Calculated properties

formula  space group  observed  method  spin moment of Ir [μB]
alpha-Li2IrO3  C2/m  ordered moment 0.4 μB (for Ir, 5.9 K, neutron powder diffraction)  r²SCAN+rVV10  0.00